First-principles data

Y2HfSnW2O12 (space group #3)
functional: r2SCAN
formation energy per atom: -2.9 eV/atom

LiBeSnPN4 (space group #7)
functional: r2SCAN
volumetric mass density: 4.56 g cm⁻³
energy relative to competing phases: 14 meV/atom
cohesive energy: 4.63 eV/atom

BaAg2GeS4 (space group #121)
functional: r2SCAN+rVV10
volumetric mass density: 4.95 g cm⁻³
energy relative to competing phases: -31 meV/atom
cohesive energy: 4.04 eV/atom
experiment: density 4.898 g/cm³ (tetragonal, calculated from X-ray cell)

LiBeVO4 (space group #82), (101) slab
functional: r2SCAN
surface formation energy: 0.7 J m-2

TaNiAs2 (space group P63/mmc)
functional: r2SCAN
cell volume per atom: 16 Å3/atom

La31SnO32Se8S16 (space group #25)
functional: r2SCAN
formation energy per atom: -3.1 eV/atom

Al5C3N (space group P63mc), (0001) surface
functional: r2SCAN
remark: may be polar
surface formation energy: 1.3 J m-2

Mg13GeTe7Se7 (space group #146)
functional: HSEsol
total magnetic moment per atom: 0.0 μB/atom

BiIn3Te4 (space group #221), H interstitial
functional: r2SCAN+rVV10
total magnetic moment of the cell with one extra H atom relative to the pristine cell: 0.00 μB

WO3 (space group P212121)
functional: r2SCAN+U
cell volume per atom: 17 Å3/atom
experiment: WO3 (P21/c): volume 13.24 Å³/atom (diffraction)

Ca3LaCu3O6Cl2 (space group #107)
functional: r2SCAN+rVV10
total magnetic moment per atom: 0.0 μB/atom

Na2Li2Ru7Ga2Al6 (space group I4/mmm), (001) surface
functional: r2SCAN+rVV10
surface formation energy: 0.2 J m-2

ordered Ga0.5Al1.5O3 (space group #146), (0001) slab
functional: r2SCAN
surface formation energy: 1.6 J m-2

Ni6V2O9 (space group #2)
functional: HSE06
total magnetic moment per atom: 0.0 μB/atom

MgIn4Te4 (space group #166)
functional: r2SCAN+rVV10
bulk modulus: 25 GPa

Ca2LaSbO6 (space group #14)
functional: r2SCANh
computed bandgap energy: 5.2 eV

Hg3Ge23 (space group #223)
functional: r2SCAN
cell volume per atom: 23 Å3/atom

MnGaO3 (space group P-1)
functional: r2SCAN
ferromagnetic stabilization energy relative to the lowest competing magnetic order: -27 meV per magnetic atom

RhPd2As6 (space group #14)
functional: r2SCAN
volumetric mass density: 7.69 g cm⁻³
energy relative to competing phases: 14 meV/atom
cohesive energy: 3.83 eV/atom
N(EF): 0.17 per eV per atom

SrTeI6 (space group #148)
functional: HSE06
computed bandgap energy: 2.3 eV

TiCuSi (space group #139)
functional: r2SCAN
shear modulus μ: 95 GPa
elastic modulus (E): 238 GPa

MgBeS2 (space group I-42d)
functional: r2SCAN
splitting between the lowest and next conduction bands at the conduction band minimum: 1.13 eV
minimum splitting between the top two valence bands near the VBM: 0.01 eV
hole effective mass in the lightest direction: 1.00 m_e
highest hole effective mass in any crystal direction: 1.14 m_e
magnitude of the exchange splitting of the valence band edge: 0.00 eV
energy separation between the highest and second-highest valence bands at the VBM k-point: 0.07 eV

AlTaN2 (space group #186)
functional: r2SCAN
formation energy per atom: -1.2 eV/atom

Y3AlN (space group #221), (110) slab
functional: r2SCAN
surface formation energy: 1.5 J m-2

Mg26SiTe27 (space group #160), Na dopant on a Mg site
functional: r2SCAN, against HSE06's band edges
EC − ED: 1.20 eV
acceptor CTL w.r.t. VBM: 1.54 eV
depth of the deepest CTL from the closest band edge: 1.20 eV

pyrope (Mg3Al2Si3O12)
functional: r2SCAN
bulk modulus: 175 GPa
experiment: bulk modulus 175 GPa (garnet, adiabatic)

LaY2O4 (space group R-3m)
functional: r2SCAN+rVV10
surface energy of the most stable facet and termination: 1.21 J m-2
work function of the most stable termination of the lowest-energy surface: 3.71 eV

YAgO2 (space group #194), (10-10) slab
functional: r2SCAN
VBM depth below vacuum: 5.3 eV

Sc2AsS (space group #129)
functional: r2SCAN
cell volume per atom: 19 Å3/atom

Zn11VO12 (space group R3)
functional: r2SCAN
remark: the magnetic order is undecided
maximum local magnetic moment: 1.49 μB
magnetisation μ0M: 0.08 T
abs((N_↑ − N_↓)/(N_↑ + N_↓)) at EF: 9 %
ferromagnetic stabilization energy relative to the lowest competing magnetic order: 1 meV per magnetic atom

Ac3MnSi5 (space group #43)
functional: r2SCAN
total magnetic moment per atom: 0.4 μB/atom

CsHf2TaS6 (space group #193)
functional: r2SCAN
volumetric mass density: 4.97 g cm⁻³
energy relative to competing phases: 55 meV/atom
cohesive energy: 5.55 eV/atom
N(EF): 0.37 per eV per atom